Computed values

With HSE06, we obtain for RaPtO3 (P63mc) a calculated minimum direct band gap of 3.76 eV, a bandgap calculated with spin–orbit coupling (SOC) of 3.53 eV and a calculated minimum direct band gap with spin-orbit coupling of 3.59 eV.
With HSE06, we obtain for CdTiSiO5 (C2/c) a calculated minimum direct band gap of 4.29 eV and a bandgap calculated with spin–orbit coupling (SOC) of 4.18 eV.
With HSE06, we obtain for Rb3SrCa2Cl9 (P-3m1) a calculated minimum direct band gap of 6.36 eV and a bandgap calculated with spin–orbit coupling (SOC) of 6.22 eV.
With HSE06, we obtain for Li3In(AsO4)2 (C2/m) a calculated minimum direct band gap of 4.49 eV and a bandgap calculated with spin–orbit coupling (SOC) of 4.47 eV.
Calculations on BiCdS2Cl (Pnma) with HSE06 yield a calculated minimum direct band gap of 2.78 eV, a bandgap calculated with spin–orbit coupling (SOC) of 2.25 eV and a calculated minimum direct band gap with spin-orbit coupling of 2.25 eV.
With HSE06, we obtain for La3CrSe6 (Pnnm) a calculated minimum direct band gap of 0.78 eV.
Calculations on K2Pa2NpSe6 (C2/m) with HSE06 yield a calculated minimum direct band gap of 0.37 eV.
Calculations on Y2WO6 (P42/mnm) with HSE06 yield a calculated minimum direct band gap of 4.11 eV, a bandgap calculated with spin–orbit coupling (SOC) of 4.05 eV and a calculated minimum direct band gap with spin-orbit coupling of 4.05 eV.
With HSE06, we obtain for C7H15N3O5 (P21) a calculated minimum direct band gap of 6.64 eV and a bandgap calculated with spin–orbit coupling (SOC) of 6.64 eV.
With HSE06, we obtain for C16H26Cu2N4O12 (P-1) a calculated minimum direct band gap of 3.58 eV.
Calculations on silver(I) arsenate (P-43n) with HSE06 yield a calculated minimum direct band gap of 1.38 eV, a bandgap calculated with spin–orbit coupling (SOC) of 1.23 eV and a calculated minimum direct band gap with spin-orbit coupling of 1.34 eV. In experiments on it, the optical gap is 1.55 eV (from a Tauc plot for direct transitions, at an unstated temperature, by diffuse reflectance, on a powder) and the band gap is 1.55 eV (powder, diffuse reflectance).
Calculations on KSrPrBr6 (P-31c) with HSE06 (remark: 4f levels left out) yield a calculated minimum direct band gap of 5.46 eV.
Calculations on Rb3AcBi2S6 (C2/m) with HSE06 yield a calculated minimum direct band gap of 3.01 eV, a bandgap calculated with spin–orbit coupling (SOC) of 2.34 eV and a calculated minimum direct band gap with spin-orbit coupling of 2.34 eV.
With GW (G0W0 from HSE06), we obtain for yttrium chromate(V) (I4122) a calculated minimum direct band gap of 2.68 eV, a bandgap calculated with spin–orbit coupling (SOC) of 2.44 eV, a VBM splitting between the two spin channels of 2.03 eV, an abs(E_CBM↑ − E_CBM↓) of 0.43 eV, a quasi-particle pole strength at the valence band top of 0.76 and a quasi-particle pole strength at the conduction band bottom of 0.75.
Calculations on ordered K0.5Na0.5RuO4 (C2/m) with HSE06 yield a calculated minimum direct band gap of 1.19 eV.
With HSE06, we obtain for C14H11ClN2OS (P-1) a calculated minimum direct band gap of 3.41 eV and a bandgap calculated with spin–orbit coupling (SOC) of 3.38 eV.
Calculations on HeAs2O3 (Fd-3m) with HSE06 yield a calculated minimum direct band gap of 5.47 eV and a bandgap calculated with spin–orbit coupling (SOC) of 5.27 eV.
Calculations on Ba2PmUO6 (Fm-3m) with HSE06 (remark: 4f levels left out) yield a calculated minimum direct band gap of 3.98 eV.
Calculations on Cu2VO3(AsO4) (Cm) with HSE06 yield a calculated minimum direct band gap of 3.63 eV.
Calculations on Bi2ZnPtO6 (P21/c) with HSE06 yield a calculated minimum direct band gap of 2.45 eV, a bandgap calculated with spin–orbit coupling (SOC) of 2.36 eV and a calculated minimum direct band gap with spin-orbit coupling of 2.40 eV.
With HSE06, we obtain for C8H2O4Cl4 (P21/c) a calculated minimum direct band gap of 4.27 eV and a bandgap calculated with spin–orbit coupling (SOC) of 4.14 eV.
Calculations on A-site-ordered perovskite LuCu3Fe4O12 with HSE06 yield a calculated minimum direct band gap of 2.04 eV.
With HSE06, we obtain for BaAgScTe3 (P21/m) a calculated minimum direct band gap of 1.03 eV, a bandgap calculated with spin–orbit coupling (SOC) of 0.77 eV and a calculated minimum direct band gap with spin-orbit coupling of 0.83 eV.
Calculations on FrLi(NH2)2 (P6222) with HSE06 yield a calculated minimum direct band gap of 3.19 eV, a bandgap calculated with spin–orbit coupling (SOC) of 3.16 eV and a calculated minimum direct band gap with spin-orbit coupling of 3.16 eV.